Computed values

At the r2SCAN level, orthorhombic PbCdAg₂S₂Se₂ (Fmm2, No. 42) shows a volume of 27.0 Å³ per atom. At the HSE06 level, cubic ZnPtTiMg (F4̄3m, No. 216) shows a volume of 15.5 Å³ per atom. According to r²SCAN+rVV10+SOC, cubic GaCu₂Zr (Fm3̄m, No. 225) (under uniaxial strain of -0.75% in the [111] direction) has a volume of 14.6 Å³ per atom. At the MACE-MPA-0 (machine-learned potential) level, LiYAuAl (F-43m) shows a volume of 19.0 Å³ per atom. At the PET-OMAD-S (machine-learned potential) level, MgCdSe2 (I41/amd) shows a volume of 21.4 Å³ per atom. At the MS0 level, Zr2RhGe (P21/m) shows a volume of 18.7 Å³ per atom. According to optB88-vdW, hexagonal Ti₄AsN₂S (P6̄m2, No. 187) has a volume of 12.6 Å³ per atom. At the r²SCAN+D3(BJ) level, KAgF2 (P63/mmc) (+3% biaxial strain in the (11-20) plane) shows a volume of 16.4 Å³ per atom. At the LDA level, chalcopyrite magnesium silicon arsenide (I4̄2d, No. 122) ((001) biaxial strain, ε = -3%) shows a volume of 22.5 Å³ per atom. According to PBEsol, GaAl4N5 (Imm2) (-0.5% uniaxial strain along [100]) has a volume of 10.6 Å³ per atom. At the SCAN level, A15 AuV₃ (Pm3̄n, No. 223) shows a volume of 13.9 Å³ per atom. In the lab, AuV3 (Pm-3m) shows a volume of 15.57 Å³/atom (diffraction). According to r2SCAN, CdZnTe2 (Cm) has a volume of 31.7 Å³ per atom. At the PET-MAD-S 1.6 (machine-learned potential) level, tetragonal WTi₃Zr₂C₆ (P4/mmm, No. 123) shows a volume of 11.2 Å³ per atom. According to vdW-DF3-opt1, β-lead dioxide (P4₂/mnm, No. 136) ((100) biaxial strain, ε = -1.2%) has a volume of 14.3 Å³ per atom. In the lab, unstrained PbO2 (P42/mnm) shows a volume of 13.88 Å³/atom (diffraction). At the rigid-ion Morse (force field) level, orthorhombic TiZr₂SiO₈ (Imm2, No. 44) shows a volume of 11.2 Å³ per atom. According to r2SCAN, Hf2TiFe6Sn3 (Immm) has a volume of 14.2 Å³ per atom.